First-principles data

| crystal | symmetry | system | theory | remark | result | experimental value |
|---|---|---|---|---|---|---|
| Ca9Si4O16(O2) | P21/c | - | DFT-HSE06 | - | computed band gap 4.17 eV | - |
| Ni8Cr2O11 | P-1 | - | r2SCAN+U | - | density 6.24 g/cm³; energy above competing phases 28 meV/atom | - |
| CsTa9W4GaBi4 | Pmmm | - | r2SCAN, from the Fermi surface | - | mean plasma frequency 1.82 eV | - |
| trigonal BaLa₂GeS₂ | #164 | - | DFT-r2SCAN | - | shear modulus 33 GPa; Young's modulus 83 GPa | - |
| CrW2N3 | Cmcm | - | DFT-r2SCAN | - | density 12.52 g/cm³; energy above competing phases 136 meV/atom; cohesive energy 6.10 eV/atom; states at Fermi level 0.28 per eV per atom | - |
| monoclinic Lu₂Sc₃O₇ | #8 | (201)-oriented surface | DFT-r2SCAN | - | surface energy 1.48 J/m2 | - |
| hexagonal Lu₂Co₂I | #194 | - | DFT-r2SCAN | - | net magnetic moment 0.57 μB/atom | - |
| hexagonal NdB₃N₄ | #190 | (101̄4)-oriented surface | DFT-r2SCAN | may be polar | surface energy 1.67 J/m2 | - |
| orthorhombic Na₂SrGeS₄ | #42 | - | DFT-r2SCAN | - | density 3.04 g/cm³; cohesive energy 3.81 eV/atom | Na2SrGeS4 (trigonal, R3c): density = 2.998 g/cm³ (calculated from lattice parameters) |
| tetragonal Ca₃V₂O₈ (tricalcium divanadate) | #98 | - | DFT-HSE06 | - | computed band gap 4.81 eV | Ca3V2O8 (R3c): band gap = 3.55 eV (powder, UV-vis diffuse reflectance) |
| monoclinic Mg₂As₂O₇ (magnesium diarsenate) | #14 | - | DFT-r2SCAN | - | formation energy -2.05 eV/atom | - |
| triclinic Sc₂Ti₆TaN₁₁ | #2 | - | DFT-r2SCAN | - | volume 10.8 Å³/atom | - |
| orthorhombic Co₂Si (dicobalt silicide) | #62 | (100)-oriented surface | DFT-r2SCAN | - | work function 4.43 eV | - |
| rhombohedral Zr₅TlC₄Sb | #160 | - | DFT-r2SCAN | - | mean surface energy of the equilibrium shape 0.66 J/m²; share of the equilibrium shape on its main form of face 68 %; flatness of the equilibrium shape 4.56; elongation of the equilibrium shape 1; sphericity of the equilibrium shape 0.61; formation energy of a 5 nm particle -0.696 eV per atom | - |
| triclinic Mg₅Zn₁₄ScO(OH)₂₀F₁₉ | #1 | - | DFT-r2SCAN | - | volume 8.9 Å³/atom | - |
| In2SbSeS | P-3m1 | - | r2SCAN+rVV10 | - | shear modulus 16 GPa; Young's modulus 39 GPa | - |
| hexagonal Th₂Cu₃Ag | #191 | - | DFT-r2SCAN | - | volume 20.2 Å³/atom | - |
| hexagonal BaCuSi | #194 | - | DFT-r2SCAN | - | net magnetic moment 0.00 μB/atom | - |
| orthorhombic Gd₂O₂(CO₃) (gadolinium dioxycarbonate) | #63 | - | DFT-r2SCAN | - | formation energy -2.99 eV/atom | - |
| monoclinic La₂HfZrTa₂O₁₂ | #7 | - | DFT-r2SCAN | - | volume 13.4 Å³/atom | - |
| Zr2O(AsO4)2 | Cmce | - | DFT-r2SCAN | - | density 4.22 g/cm³; energy above competing phases 8 meV/atom; cohesive energy 5.70 eV/atom | - |
| hexagonal FeIr₃ | #194 | - | DFT-r2SCAN | - | net magnetic moment 0.00 μB/atom | - |
| Pt3Te | R-3 | - | r2SCAN+D4 | - | formation energy 0.00 eV/atom | - |
| Rh2Ir7HgSn8Bi2 | R-3m | - | DFT-r2SCAN | - | volume 20.8 Å³/atom | - |
| orthorhombic LiOH·H₂O | #20 | (100)-oriented surface | r2SCAN+rVV10 | - | surface energy 0.42 J/m2 | - |
| rhombohedral Ac₂ScGaO₆ | #148 | - | DFT-HSE06 | - | computed least direct gap 6.17 eV | - |
| Ba4Sm2Cu5NbO14 | P4/mbm | (101) surface | DFT-r2SCAN | - | surface energy 1.24 J/m2 | - |
| orthorhombic ScMnCo | #74 | - | DFT-r2SCAN | - | shear modulus 56 GPa; Young's modulus 142 GPa | - |
| tetragonal Ni₃MnO₄ | #139 | gap: HSE06, wavelength: 589, thickness: 500 | an independent-particle absorption spectrum (r2SCAN+U, shifted to HSE06's gap) | - | computed height of the onset of absorption above the band gap 0.56 eV; refractive index at 589 nm 2.26; birefringence at 589 nm 0.076 | - |
| tetragonal BaLa₂SnOSe | #129 | - | r2SCAN+rVV10 | - | formation energy -2.21 eV/atom | - |
| Cd(NH3)F2 | R3m | - | DFT-HSE06 | - | computed least direct gap 5.08 eV | - |
| hexagonal BaNb₃O₆ | #193 | - | DFT-r2SCAN | - | shear modulus 68 GPa; Young's modulus 172 GPa | - |